At the r²SCAN level, KTeS₃ (P1̄) shows a formation energy of -0.51 eV/atom.
According to r2SCAN+rVV10, SrYPd₂ (P2₁/m) has a net spin moment of 0.00 Bohr magnetons per atom.
At the HSE level, Zn2Mo3O8 (P63mc) shows a formation energy of -1.84 eV/atom.
According to HSE, Cu₂GeTe₂Se (Cmc2₁) has a theoretical band-gap energy of 0.42 eV.
According to r²SCAN, PbGd₂O₂ (I4/mmm) has a ρ of 8.63 g/cc, an energy relative to competing phases of -19 meV/atom, a cohesive energy (E_coh) of 6.02 eV/atom and a DOS at E_F of 0.29 per eV per atom.
According to r²SCAN, the (103) surface of Ti4WIr3 (I4/mmm) has a work function φ of 3.76 eV.
According to HSE, La₈InAl₇O₂₄ (Pm3̄m) has a volume of 11.2 Å3/atom.
At the HSE level, Ba₂WO₅ (Pnma) shows a theoretical band-gap energy of 4.36 eV. In the lab, Ba2WO5 (Pnma) shows a band gap of 3.9 eV (powder, UV-vis diffuse reflectance).
At the r²SCAN level, Mg₂Te₃O₈ (110) (C2/c) shows a surface formation energy of 0.47 J/m².
According to r²SCAN, the neutral Cu vacancy in Cu₃GeS₄ (I4̄2m) has a net magnetic moment of the vacancy supercell relative to the pristine supercell of 0.00 μ_B.
According to r²SCAN, L12 ZrAl₃ (Pm3̄m) has a shear modulus μ of 73 GPa and an elastic modulus of 180 GPa. In experiments on ZrAl3 (tetragonal, I4/mmm), the Young's modulus is 196 GPa.
According to r2SCAN+rVV10, SrSn₂P₂ (R3̄m) has a bulk modulus B_0 of 51 GPa.
According to r²SCAN, AgIn (Pm-3m) has a formation energy of 0.05 eV/atom.
At the r²SCAN level, a neutral Gd vacancy in BaGd2MgO5 (Immm) shows a net magnetic moment of the vacancy supercell relative to the pristine supercell of 6 μ_B.
At the HSE06 with spin-orbit coupling level, Cu₂HgSiTe₃S (Cm) shows a minimum direct gap minus fundamental gap from HSE06 with spin-orbit coupling of 0.12 eV and a HSE06 band gap reduction due to spin-orbit coupling of 0.11 eV.
At the r²SCAN level, Pb4Zr3TiO12 (Pm) shows a net spin moment of 0.00 Bohr magnetons per atom.